DFT results

formula & space group & system & experimental value & theory & calculated VBM–CBM gap [eV] \\
\hline
Hf2Zr2CN3 & R-3m & - & - & rev-vdW-DF2 & 0.0 \\
alpha-nitrogen & Pa$\bar{3}$ & - & N2 (Pa-3): optical gap = 8.5 eV (film, 6 K, VUV absorption) & evGW@r2SCAN & 15.3 \\
CoAu$_2$AgIn$_2$ & R3m & same cell size and shape as PdAu$_2$AgIn$_2$ & - & HSE06 & 0.0 \\
CsSrCO$_3$F & P$\bar{6}$m2 & biaxially strained by -2% in the (11$\bar{2}$0) plane & - & PBEsol & 4.5 \\
Rb$_2$SrSn$_2$S$_4$ & C2/m & +2% equibiaxial strain in (001), other strain components zero & - & HSE06 & 1.4 \\
C$_{10}$H$_{10}$O$_4$Te$_2$ & P$\bar{1}$ & - & - & DD-r2SCANH & 4.6 \\
ScRh$_5$Sb & P4/mmm & - & - & HSE06 & 0.0 \\
NbVN$_2$ & P$\bar{6}$m2 & - & - & PBEsol & 0.0 \\
europium hydride chloride (EuHCl) & P4/nmm & - & - & PBE0 & 2.7 \\
Co3Ni5 & I-4m2 & - & - & LDA & 0.0 \\
MgGa$_2$GeN$_4$ & Pmm2 & same cell size and shape as MgGa$_2$SnN$_4$ & - & HSE06 & 1.8 \\
Y2Ag2MgGa2 & P-1 & P-1 order & - & HSE03+SOC & 0.0 \\